Simulation summary

Compound, Space group, Case, Functional, Remark, Result, measured
scheelite-type WBaO₄, "I4₁/a, No. 88", "under biaxial strain of +3% in the (001) plane, other dimensions fixed", GGA-PBEsol, -, softest optical mode frequency at q = 0 (negative if unstable) 62.90 1/cm; average high-frequency dielectric constant 3.406; directionally averaged long-wavelength refractive index 1.845; birefringence (n_e − n_o) 0.002, unstrained WBaO4 (I41/a): refractive index 1.84
Pt2Au3, R-3m, -1% biaxial strain in the (0001) plane, MACE-MPA-0 (machine-learned potential), -, softest optical mode frequency at q = 0 (negative if unstable) 26.71 1/cm, -
Cd₂AgBO₄, "I-42m, No. 121", -, r²SCAN, -, softest optical mode frequency at q = 0 (negative if unstable) 51.77 1/cm, -
KCaYF6, P-6, -, HSE, -, softest optical mode frequency at q = 0 (negative if unstable) 58.46 1/cm, -
TlLi₂AsS₄, "I-42m, No. 121", -, optB86b-vdW, doubtful: it includes the strain energy of another functional's geometry, ΔE_f -0.7 eV per atom, -
MnHfSc₂, "P4/mmm, No. 123", -, r²SCAN, doubtful: it relaxed to a cell whose proportions differ from the given one's by over 8%, magnetic moment per atom 0.9 μB per atom, -
Hf₂Se₄BrCl₃, "P1, No. 1", -, r²SCAN+D3(BJ), -, theoretical density 5.543 g cm⁻³; mean nearest-neighbor separation 2.470 Å; unit cell dimension a 6.503 Å; unit-cell edge length b 6.868 Å; unit cell dimension c 7.247 Å; mean separation ⟨d⟩ between chlorine and its 2 closest neighbors 2.598 Å, -
AlPdRh₂, "P4/mmm, No. 123", at the lattice parameters of Rh₂CuAl, v2-sregTM, -, electronic density of states near the Fermi level (within about 0.2 eV) 0.860 states/eV per atom; avg. Fermi velocity v_F 3.176 10⁵ m/s, -
Al₅Mo₃, "Fmm2, No. 42", -, GGA-PBEsol, doubtful: it relaxed to a cell whose proportions differ from the given one's by over 8%, softest optical mode frequency at q = 0 (negative if unstable) 107.2 1/cm, -
Zn₂Ba₃, "P-3m1, No. 164", -, GGA-PBEsol, -, elastic constant C33 31.07 GPa; elastic constant C44 10.19 GPa; direction-averaged ω_p 3.230 eV; in-plane Drude plasma frequency 3.400 eV; c-axis unscreened plasma energy 2.858 eV; orientation-averaged ρλ product 17.04 10⁻¹⁶ Ω m², -
BaHfAs2O8, P-3, -, r²SCAN, -, computed band gap 4.8 eV, -
GaNi₄Sc, "F-43m, No. 216", -, HSE, -, atomic volume 13 Å³/atom, -
NbLiF₆, "Fm-3m, No. 225", -, vdW-DF-cx, -, atomic volume 16 Å³/atom, -
ReRh3, P63/mmc, -, r²SCAN, -, computed band gap 0.0 eV, -
Ru₂LaBaGe₂, "P4mm, No. 99", -, HSE12s, -, atomic volume 25 Å³/atom, -
YLaCd₄, "F-43m, No. 216", -, PET-MAD-S 1.6 (machine-learned potential), -, bulk modulus K 58 GPa, -